DFT results

formula; symmetry; case; theory; result; experiment
T1-pentamolybdenum trisilicide; -; biaxially strained by -0.5% in the (001) plane; PBE; "lattice constant a 9.639 Å; lattice constant c 4.933 Å; density 8.174 g/cm³; mean distance to the nearest neighbour 2.513 Å; shortest distance from Mo to its first shell of neighbours 2.466 Å; longest distance from Mo to its first shell of neighbours 3.230 Å"; "unstrained Mo5Si3 (D8m, I4/mcm): density 8.2 g/cm³; unstrained Mo5Si3 (I4/mcm): a = 9.642, c = 4.909 Å"
Na2Pb2Cl3I3; P-4m2; at 2 GPa; PBEsol+D3(BJ); electron effective mass 0.37 m_e; -